ErBiGeO5 (Pbca): theory against experiment

Volume
- calculated, r2SCAN meta-GGA: 13.85 Å³/atom
- experiment: 13.86 Å³/atom (diffraction)